PBEsol run on ordered Sn0.4375Ge0.125Si0.4375 [P3m1] finished: formation energy per atom = 0.15 eV per atom
r2SCAN run on L12 ScGa3 [Pm-3m] finished: a-axis length = 4.075 Å, ρ_calc = 6.236 g cm⁻³, ⟨d_NN⟩ = 2.881 Å [lab value: a = 4.092 Å (cubic AuCu3-type, powder X-ray diffraction)]
LDA run on ordered Ge0.5Sn0.5Se2, two-dimensional crystal, biaxial strain ε_∥ = +0.8% finished: electron affinity = 5.91 eV
PBEsol run on ordered Cd0.5Hg0.5S0.25Te0.75 [Pm], +2.4% equibiaxial strain in (100) finished: calculated energy gap = 0.00 eV
r2SCAN+rVV10 run on Mn3Ni3SbP2 [P-6], +2.4% equibiaxial strain in (0001) finished: net magnetic moment μ = 1.16 μB/atom
WC run on AuTe2I [Pmma] finished: formation energy per atom = -0.13 eV per atom
PBE run on CsLuS2 [R-3m] finished: a-axis length = 4.033 Å, c = 24.11 Å, ρ_calc = 5.457 g cm⁻³, ⟨d_NN⟩ = 2.921 Å [lab value: a = 3.98, c = 23.91 Å]
PBE run on FeIr6Co [P4/mmm] (remark: not the ground state; doubtful) finished: net magnetic moment μ = 0.09 μB/atom